| formula | space group | case | method | remark | result | experiment |
|---|---|---|---|---|---|---|
| AlBN2 | P-4m2 | - | PBEsol | without LO-TO splitting | highest Γ-point phonon frequency 940 cm⁻¹ | - |
| Pb2 S1 Se2 Sn1 | I4mm | - | PBEsol | - | elastic constant C$_{44}$ 16.34 GPa; isotropic Poisson ratio (VRH) 0.271; longitudinal sound velocity v$_{l}$ (polycrystalline) 3.577 km s⁻¹; transverse sound velocity v$_{t}$ of the polycrystalline aggregate 2.004 km s⁻¹; Debye temperature derived from elastic moduli 221.9 K | - |
| 2H-SiC | P6$_{3}$mc | P = 6 GPa | PBEsol | - | average volume per atom 10.1 Å³ per atom | SiC (P63mc) at ambient pressure: volume = 10.34 Å³/atom (diffraction) |
| diamond cubic Si | Fd-3m | at 4.5 GPa | LDA | - | relative permittivity ε$_{r}$ (electronic contribution, averaged over directions) 13.21; zero-frequency electronic refractive index (directional average) 3.634; Δn (n$_{e}$ − n$_{o}$) 0.000 | Si (Fd-3m) at ambient pressure: refractive index = 3.5 (at 1300 nm); Si (cubic, Fd-3m) at ambient pressure: electronic permittivity = 11.7 |
| zinc-blende AlP | F-43m | -4.5% biaxial strain in the (001) plane, other dimensions held | PET-MAD-S 1.6 (machine-learned potential) | - | energy difference ΔE with respect to the unstrained lattice 52.65 meV/atom; mean in-plane stress (negative in compression) -10.12 GPa | - |
| Li4Zn4AsP3 | P-43m | - | PBEsol | doubtful | relative permittivity ε$_{r}$ (electronic contribution, averaged over directions) 10.46; zero-frequency electronic refractive index (directional average) 3.234 | - |
| α-ThSi2-type LaSi$_{2}$ | - | - | PET-OMAD-S (machine-learned potential) | - | formation energy -0.62 eV/atom | formation enthalpy = -44.4 kcal/mol (298 K) |
| Ge1 S1 Se1 Sn1 | R3m | - | PET-OMat-S (machine-learned potential) | - | formation energy -0.32 eV/atom | - |
| KH | Fm-3m | - | rSCAN | - | average volume per atom 22.5 Å³ per atom | volume = 23.15 Å³/atom (diffraction) |
| scandium aluminum nitride ScAlN$_{2}$ | R$\bar{3}$m | ε$_{biax}$ = -1.6% in the (0001) plane | PBEsol | - | bulk modulus K 259 GPa | - |
| magnesium oxide MgO | - | ε$_{biax}$ = +1% in the (110) plane | vdW-DF | - | energy difference ΔE with respect to the unstrained lattice 2.183 meV/atom; mean in-plane stress (negative in compression) 3.410 GPa | - |
| intermetallic NbMo | Pm$\bar{3}$m | - | SevenNet-l3i5 (machine-learned potential) | - | longitudinal sound velocity v$_{l}$ (polycrystalline) 5.473 km s⁻¹; transverse sound velocity v$_{t}$ of the polycrystalline aggregate 2.127 km s⁻¹; Debye temperature derived from elastic moduli 278.8 K | Nb0.5Mo0.5 (alloy, bcc, Im-3m): Debye temperature = 380 K (calorimetric) |
| Li8TeO3 | Pm-3m | - | PBEsol | - | relative permittivity ε$_{r}$ (electronic contribution, averaged over directions) 3.863; zero-frequency electronic refractive index (directional average) 1.965; Δn (n$_{e}$ − n$_{o}$) 0.000 | - |
| AlB2-type NbB$_{2}$ | P6/mmm | P = 6 GPa | rev-vdW-DF2 | - | average volume per atom 9.1 Å³ per atom | - |
| wurtzite AlN | P63mc | +2% biaxial strain in the (0001) plane, other dimensions held | PET-OMat-S+D3(BJ) (machine-learned potential) | - | energy difference ΔE with respect to the unstrained lattice 12.78 meV/atom; mean in-plane stress (negative in compression) 9.430 GPa | - |
| cadmium sulfide CdS | P6$_{3}$mc | - | GLLB-SC | - | hole effective mass (harmonic mean over directions) 0.413 m_e | CdS (phase not stated): hole mass = 0.8 m_e (weighted average) |